Calculated properties

crystal, symmetry, case, theory, remark, result, lab value
CuCo3Ni2S8, R3m, "Mn substituting for Ni (4-fold site), 1 in 4", DFT (PBEsol), -, lattice constant a 6.568 Å; lattice constant c 16.23 Å; mean distance from the doped site to its 4 nearest neighbours 2.173 Å; change in volume per atom 0.895 %, -
Sc2Co12P7, #174, "neutral V_Sc center (12-fold site), cell size N_atoms = 42", DFT (PBEsol), -, net spin moment of the cell 6.905 μB; largest spin moment on one atom 0.638 μB, -
In5Al3Sb8, Amm2, "Ge substituting for Sb (site 4 of 6), 1 in 16", DFT (PBEsol), -, substitution energy 0.7 eV, -
Fe3CoPtNi3, Fmmm, "neutral Fe-on-Ni antisite (site 3 of 3), 32-atom cell", HSE06 hybrid DFT, -, density of states within about 0.4 eV of the Fermi level 0.280 states/eV per atom; spin polarisation near the Fermi level -36.01 %; net spin moment of the cell 57.7 μB; largest spin moment on one atom 3.352 μB, -
La2CuSi2, #12, "(010) slab, 4.2 Å slab", DFT (PBEsol), -, surface energy 1.3 J/m2, -
Y2NiSi2, #12, "(010) slab, 8.3 Å slab", DFT-LDA, -, density of states within about 0.2 eV of the Fermi level 0.869 states/eV per atom, -
2H-BaNiO3, P63/mmc, -, HSE06 hybrid DFT, -, lattice constant a 5.645 Å; lattice constant c 4.775 Å, "a = 5.64, c = 4.81 Å (2H hexagonal perovskite, powder, 300 K, XRD)"
LiCrBr4, #10, "2D slab, 1 layer thick", rVV10, -, cleavage energy 0.3 J/m2, -
trigonal silver fulminate (AgNCO), #148, "Sb_C center, 1/6 substitution", GAM, -, net spin moment of the cell 1 μB; largest spin moment on one atom 0.392 μB, -
HfTiSe3Te, #6, "neutral V_Hf center, 24-atom supercell, elemental reference states", r2SCAN meta-GGA, doubtful: it includes the strain energy of another functional's geometry, formation energy 6.0 eV, -
Bi3SbSe3, #11, "As_Bi center (next to 1 Sb and 5 Se), 1/12 substitution", r2SCAN meta-GGA, -, lattice constant a 8.991 Å; lattice constant b 4.268 Å; lattice constant c 12.31 Å; mean distance from the doped site to its 6 nearest neighbours 2.948 Å; change in volume per atom 2.175 %, -
Y3PSb2, #139, "(001) slab, 8.9 Å slab", DFT (PBEsol), -, surface energy 0.5 J/m2, -
Sr2CaAu, Pnma, "(010) surface, 10.3 Å film", HSE06 hybrid DFT, -, computed band gap 0.0 eV, -
Y2C3N6, P-1, "Au substituting for Y, 1 in 6", GW (G0W0@r²SCAN), doubtful, computed widest gap near the Fermi level 1.682 eV, -
Nb2Al3, #12, "(110) slab, 9.7 Å slab", v2-sregTM, -, computed band gap 0.0 eV, -
SrRu2Ge2, #70, "(010) slab, 7.8 Å slab", r²SCAN+SOC, -, surface energy 1.7 J/m2, -
perovskite scandium chromite, -, "neutral V_O center (site 2 of 2), 40-atom supercell, elemental reference states", DFT (PBEsol), not the ground state, formation energy 5.3 eV, -
Y2PtSi3, #191, "Ti_Y center (next to 12 Si), 1/8 substitution", optB88-vdW, doubtful: it includes the strain energy of another functional's geometry, substitution energy 2.2 eV, -
SrCuF4, I4/mcm, "Mn substituting for Cu, 1 in 4", HSE06 hybrid DFT, -, computed gap between filled and empty levels 2.809 eV; net spin moment of the cell 8 μB; largest spin moment on one atom 4.630 μB, -
vanadium aluminium carbide MAX phase, #194, "Br_C center, 1/8 substitution", r2SCAN meta-GGA, -, density of states within about 0.4 eV of the Fermi level 0.613 states/eV per atom, -
Ag2GeTe3, #36, "(110) slab, 19.8 Å slab", HSE06 hybrid DFT, -, ionization potential 5.4 eV, -
Zr2PtGe2, #127, "neutral V_Pt center, 30-atom supercell, elemental reference states", vdW-DF2, doubtful: it includes the strain energy of another functional's geometry, formation energy 1.2 eV, -
RbGeF2Cl, #11, "(010) slab, 15.0 Å slab", optB88-vdW, -, electron affinity 2.4 eV, -
CrGaAl2, #139, "Co_Cr center, 1/8 substitution", HSE06 hybrid DFT, -, density of states within about 0.4 eV of the Fermi level 0.245 states/eV per atom; spin polarisation near the Fermi level 1.29 %; net spin moment of the cell 1.5 μB; largest spin moment on one atom 3.443 μB, -
SrLa2RuO6, #148, -, N12, -, largest spin moment on one atom 1.427 μB, -
Zr3TaCr8, #8, "Mo_Zr center (next to 12 Cr, 3 Ta and 1 Zr), 1/9 substitution", DFT (PBEsol), -, density of states within about 0.4 eV of the Fermi level 0.817 states/eV per atom, -
Ti4MnSe8, #166, "Pb_Ti center (site 2 of 2), 1/16 substitution", HISS, -, largest spin moment on one atom 4.637 μB, -
Heusler Co2MnGa, Fm-3m, "neutral Co vacancy, 32-atom cell", DFT (PBEsol), -, mean outward shift of the defect site's first shell of neighbours -0.092 Å; largest shift of a host atom 0.120 Å, -
ordered GaP0.25As0.75, #8, "Te_As center (site 6 of 6), 1/12 substitution", DFT-LDA, -, computed widest gap near the Fermi level 0.461 eV; computed gap between filled and empty levels 0.000 eV, "GaP0.25As0.75 (alloy, F-43m): band gap 1.72 eV (film, photoluminescence)"
TlSbTeO6, #149, "(11-20) slab, 5.3 Å slab", SevenNet-0 (machine-learned potential), -, surface energy 0.6 J/m2, -
ScAg8Zn2, C2/m, "(110) surface, 7.9 Å film", r2SCAN meta-GGA, -, density of states within about 0.2 eV of the Fermi level 0.443 states/eV per atom, -
BaSe2O5, C2/c, "sheet, 1 layer", r²SCAN+D3(BJ), -, ionization potential 6.6 eV, -